Computed values

Compound, Space group, System, experimental value, Method, Result
K2Na2BaSb2, #160, -, -, hybrid DFT (HSE06), theoretical band-gap energy 1.46 eV
Li5Ta5W3O24, #146, -, -, hybrid DFT (HSE06), theoretical minimum direct energy gap 4.54 eV; theoretical band gap with SOC 4.37 eV
TiCu4In, #216, -, -, DFT (PBE), maximum local moment m_max 0.62 μB; net magnetization 0.10 T; absolute value of the spin polarization at EF 77 %; energy gain of the FM state over the most stable alternative spin configuration 1 meV per magnetic atom
ZrRuSb, #189, -, -, DFT (r2SCAN), cell volume per atom 18.9 Å^3/atom
Po(SeO3)2, #147, -, -, r2SCAN+rVV10, net magnetic moment μ 0.00 Bohr magnetons per atom
KCuP, #187, -, -, DFT (r2SCAN), lowest optical phonon frequency ω_opt(Γ) 105 cm⁻¹; maximum zone-center phonon frequency without the nonanalytic correction 340 cm⁻¹
Sc3Ni3Ga3H2, P-62m, -, -, DFT (r2SCAN), maximum zone-center phonon frequency without the nonanalytic correction 1288 cm⁻¹; frequency of the lowest-lying optical mode 133 cm⁻¹; frequency of H vibrating in phase with its periodic images 1136 cm⁻¹
TiV2C, I4/mmm, -, -, DFT (PBE), net magnetic moment μ 0.00 Bohr magnetons per atom
ZrNCl, #129, -, ZrNCl (R-3m): volume = 17.29 Å³/atom (diffraction), DFT (r2SCAN), cell volume per atom 17.8 Å^3/atom
BaI2, #225, -, -, DFT (r2SCAN), optical dielectric constant 3.60
CsLiF2, #15, -, -, hybrid DFT (HSE06), theoretical minimum direct energy gap 8.59 eV
Sr3W2O9, #148, -, -, "a learned potential, harmonic, on a structure that the potential relaxed and DFT didn't", "MLIP-predicted lowest ω_opt(Γ) (< 0 if imaginary) 47 cm⁻¹; highest zone-centre mode wavenumber from an ML force field neglecting LO/TO splitting 876 cm⁻¹; lowest cell-doubling zone-boundary phonon frequency (MLIP, imaginary modes shown as negative) -32 cm⁻¹; frequency of the most unstable phonon mode with a machine-learned interatomic potential (negative, or 0 if all modes are stable) -32 cm⁻¹; highest phonon frequency from a machine-learned interatomic potential 877 cm⁻¹"
Ac3ScO6, #14, -, -, DFT (r2SCAN), theoretical minimum direct energy gap 4.56 eV
Ta(TeO3)2Cl, #166, -, -, r2SCAN+rVV10, theoretical minimum direct energy gap 3.38 eV
TiFe, Pm-3m, -, volume = 13.18 Å³/atom (diffraction), DFT (r2SCAN), cell volume per atom 12.7 Å^3/atom
KOCN, #46, -, -, "r2SCAN+rVV10, for one domain at 0 K", magnitude of the longitudinal piezoelectric coefficient d33 along c 3.2 pC/N
InPS4, #82, -, band gap = 3.44 eV, r2SCAN+rVV10, theoretical band-gap energy 2.81 eV
NaCaAs, #216, temperature: 300, -, DFT (r2SCAN), "highest principal lattice thermal conductivity (LTC) at 300 K from an r2SCAN phonon BTE calculation 7.45 W m-1 K-1; average LTC at 300 K excluding isotope scattering, from r2SCAN Boltzmann transport calculations 7.51 W m-1 K-1; proportion of heat-carrying phonon scattering due to four-phonon interactions in an r2SCAN BTE calculation at 300 K 12 %; Λ50 at 300 K (phonon BTE, r2SCAN) 16.8 nm"
Ag3SbI6, #146, -, -, r2SCAN+rVV10, mass per unit volume 5.38 g/cm^3; formation energy with respect to competing phases 36 meV/atom; cohesive energy per atom 2.37 eV per atom
YAu2Si2, #139, -, -, DFT (PBEsol), theoretical band-gap energy 0.00 eV
Ti2SbN, P63/mmc, -, -, DFT (r2SCAN), cell volume per atom 14.5 Å^3/atom
Ta2SiNS4, #164, -, -, r2SCAN+rVV10, −ε′/ε″ (633 nm) 0.00; optical reflectivity at a wavelength of 633 nm 28 %
NaB2AsO6, #43, -, -, hybrid DFT (HSE06), theoretical minimum direct energy gap 6.09 eV
Ca3(PO4)2, #148, -, "Ca3(PO4)2 (R-3m): highest zone-centre phonon = 1095 cm⁻¹ (powder, Raman)", "a learned potential, harmonic, on a structure that the potential relaxed and DFT didn't", "MLIP-predicted lowest ω_opt(Γ) (< 0 if imaginary) 70 cm⁻¹; highest zone-centre mode wavenumber from an ML force field neglecting LO/TO splitting 1123 cm⁻¹; lowest cell-doubling zone-boundary phonon frequency (MLIP, imaginary modes shown as negative) -21 cm⁻¹; frequency of the most unstable phonon mode with a machine-learned interatomic potential (negative, or 0 if all modes are stable) -21 cm⁻¹; highest phonon frequency from a machine-learned interatomic potential 1236 cm⁻¹"
SrLaAu4, #44, -, -, isotropic Eliashberg theory in PBEsol, superconducting transition temperature from isotropic Eliashberg theory 0.4 K
LiAg2HS2, R3m, -, -, DFT (PBE), formation energy -0.34 eV per atom
SrCa2Mg6N6, #164, -, -, "r2SCAN with independent particles and HSE06's gap, where absorption reaches 1 per μm", optical absorption edge taken at α = 1 μm⁻¹ 3.15 eV
ScPtCd, Cmcm, -, -, DFT (PBEsol), cell volume per atom 18.4 Å^3/atom
Ba2Ge3AsF2, #99, "wavelength: 633, thickness: 10", -, DFT (PBEsol), smallest principal plasma frequency ħω_p 0.82 eV; optical reflectivity at a wavelength of 633 nm 38 %; −ε′/ε″ (633 nm) 0.00; color coordinate L* 68; color coordinate a* 1; b* 4
CaAl2O4, #173, -, -, r2SCAN with independent particles and G0W0's gap, IPA optical dielectric constant 2.51; reciprocal dispersive power 78.4; variation of the optical absorption onset with polarisation 0.13 eV; absorption coefficient at 230 nm 0.00 per μm
Pb2GeCl6, #14, -, -, r2SCAN+rVV10, theoretical band-gap energy 3.87 eV
KCaI3, #161, -, -, r2SCAN+rVV10, formation energy -1.76 eV per atom